Calculated properties

Task: estimate the DFT (LDA) result for ZrWSn2Se4S4 (No. 12) (+1.5% biaxial strain in the (100) plane).
Answer: volume 24.0 Å³/atom

Task: estimate the DFT-PBEsol result for InAlSb2 (No. 156) (P3m1 order with 17% unlike pairs).
Answer: volume 31.9 Å³/atom

Q: What does DFT-PBEsol give for Hf2ZrMoN4 (P3m1)?
A: The volume is 11.4 Å³/atom.

Q: What does DFT-PBE give for Cr5ZnAs3 (P-3c1)?
A: The volume is 13.7 Å³/atom.

Q: What does MACE-MPA-0 (machine-learned potential) give for Sc6InN7 (No. 12)?
A: The volume is 11.7 Å³/atom.

Task: estimate the PET-MAD-S 1.6 (machine-learned potential) result for Hf2ZrTiO8 (No. 115) (at 1.5 GPa).
Answer: volume 10.8 Å³/atom

Task: estimate the DFT-PBEsol result for LiVF3 (No. 148) (-0.5% biaxial strain in the (0001) plane).
Answer: volume 10.1 Å³/atom

Q: What does DFT-PBE give for spinel MgGa2O4 (Fd-3m) (-1% biaxial strain in the (001) plane)?
A: The volume is 10.7 Å³/atom.

Task: estimate the r²SCAN+D3(BJ)-ATM result for pyrochlore Lu2Hf2O7 (Fd-3m).
Answer: volume 12.6 Å³/atom

Q: What does r²SCAN+D3(BJ) give for Ti2HfCN2 (No. 139)?
A: The volume is 10.4 Å³/atom.

Q: What does r²SCAN+D3(BJ) give for GaN5O14 (No. 82) (+4.5% biaxial strain in the (001) plane)?
A: The volume is 12.8 Å³/atom.
As measured, unstrained GaN5O14 (C2) has a volume of 12.78 Å³/atom (173 K, diffraction).

Q: What does DFT-r2SCAN give for cubic tin monotelluride?
A: The volume is 32.4 Å³/atom.
In experiments on it, the volume is 31.45 Å³/atom (diffraction).

Q: What does GFN1-xTB (tight binding) give for GaAlP2 (No. 8) (+1.6% biaxial strain in the (001) plane)?
A: The volume is 22.3 Å³/atom.

Task: estimate the PET-MAD-S 1.6 (machine-learned potential) result for Pb3Si3N8 (No. 6).
Answer: volume 13.8 Å³/atom

Task: estimate the SevenNet-0 (machine-learned potential) result for RuCoAl (No. 63) (+2% biaxial strain in the (001) plane).
Answer: volume 13.0 Å³/atom

Task: estimate the PET-OMAD-S (machine-learned potential) result for EuGe2-type barium silicide (at 2 GPa).
Answer: volume 23.7 Å³/atom
Experiment gives BaSi2 (P-3m1) at ambient pressure a volume of 25.20 Å³/atom (diffraction).

Q: What does DFT (LDA) give for Ti2SiGe (No. 187)?
A: The volume is 16.5 Å³/atom.

Task: estimate the DFT-PBEsol result for Ru7Rh3 (No. 156).
Answer: volume 13.4 Å³/atom

Q: What does DFT (LDA) give for Sn4NF4Cl (No. 8)?
A: The volume is 18.7 Å³/atom.

Task: estimate the DFT-PBEsol result for B11 TiCu (at 15 GPa).
Answer: volume 12.7 Å³/atom
When TiCu (P4/nmm) at ambient pressure is measured, the volume is 14.22 Å³/atom (diffraction).

Q: What does optB88-vdW give for Hf2CSi (R-3m) (at 8 GPa)?
A: The volume is 14.9 Å³/atom.

Q: What does DFT-PBEsol give for TiNbSi4 (No. 22) (-2.25% biaxial strain in the (001) plane)?
A: The volume is 13.6 Å³/atom.

Q: What does PET-OMAD-S (machine-learned potential) give for C54 titanium disilicide (-3% uniaxial strain along [001])?
A: The volume is 13.5 Å³/atom.
Experimentally, unstrained TiSi2 (Fddd) has a volume of 14.14 Å³/atom (diffraction).

Q: What does MACE-MPA-0 (machine-learned potential) give for Ag3Na5O4 (No. 139)?
A: The volume is 16.9 Å³/atom.

Q: What does DFT-PBE give for vysotskite (PdS) (P42/m) (at 6 GPa)?
A: The volume is 16.8 Å³/atom.
Measurements on PdS (P42/m) at ambient pressure find a volume of 17.07 Å³/atom (diffraction).

Q: What does DFT-PBEsol give for SnCu (No. 166)?
A: The volume is 18.2 Å³/atom.
When SnCu (P63/mmc) is measured, the volume is 19.33 Å³/atom (diffraction).

Q: What does DFT-PBE give for V2PBr (Amm2)?
A: The volume is 18.1 Å³/atom.

Q: What does DFT-PBE give for CeNO4 (No. 63) (+3% uniaxial strain along [100])?
A: The volume is 17.3 Å³/atom.

Q: What does DFT-PBEsol give for Cs6AuCuO2 (No. 187) (-0.5% biaxial strain in the (0001) plane)?
A: The volume is 35.7 Å³/atom.

Q: What does MACE-MPA-0 (machine-learned potential) give for magnesium metatitanate (No. 99) (at 5 GPa)?
A: The volume is 12.2 Å³/atom.
In experiments on MgTiO3 (R-3) at ambient pressure, the volume is 10.25 Å³/atom (diffraction).

Task: estimate the DFT-r2SCAN result for Ge2Si3 (No. 166).
Answer: volume 21.1 Å³/atom

Q: What does SevenNet-0 (machine-learned potential) give for SrCaVO4 (I4mm) (-1.6% uniaxial strain along [001])?
A: The volume is 13.0 Å³/atom.